DFT results

[r²SCAN+rVV10] half-Heusler TaRhSn: average volume per atom = 19.3 Å³ per atom
[HSE06] monoclinic HgZn2Te3 [#9]: average volume per atom = 30.9 Å³ per atom
[r²SCAN] orthorhombic CsVTeO6 [#74]: average volume per atom = 14.0 Å³ per atom
[r²SCAN] Sc2Cu5Ga3 [Cmc21]: average volume per atom = 14.6 Å³ per atom
[r²SCAN] cubic Cd3BeS4 [#215]: average volume per atom = 22.1 Å³ per atom
[r²SCAN] cubic Ca6In2O [#225]: average volume per atom = 27.3 Å³ per atom
[r²SCAN] monoclinic CaGeN [#12]: average volume per atom = 17.2 Å³ per atom
[r²SCAN] Th3In [Pm-3m]: average volume per atom = 30.4 Å³ per atom
[HSEsol] tetragonal LiSbS [#129]: average volume per atom = 22.2 Å³ per atom
[r²SCAN] hP12-tungsten diboride [#194]: average volume per atom = 9.1 Å³ per atom; vs experiment: volume = 8.91 Å³/atom (diffraction)
[r²SCAN] monoclinic Bi2FeO6 [#15]: average volume per atom = 13.6 Å³ per atom
[r²SCAN+rVV10] monoclinic SbTeSe3 [#11]: average volume per atom = 29.8 Å³ per atom
[r²SCAN] rhombohedral MgZrO3 (magnesium zirconium trioxide) [#148]: average volume per atom = 11.6 Å³ per atom
[r²SCAN+rVV10] Sr2MgH6 [P-3]: average volume per atom = 12.1 Å³ per atom
[r²SCAN+U] MgFeVMo3O14 [P21]: average volume per atom = 14.7 Å³ per atom
[r²SCAN] perovskite dysprosium orthogallate: average volume per atom = 10.9 Å³ per atom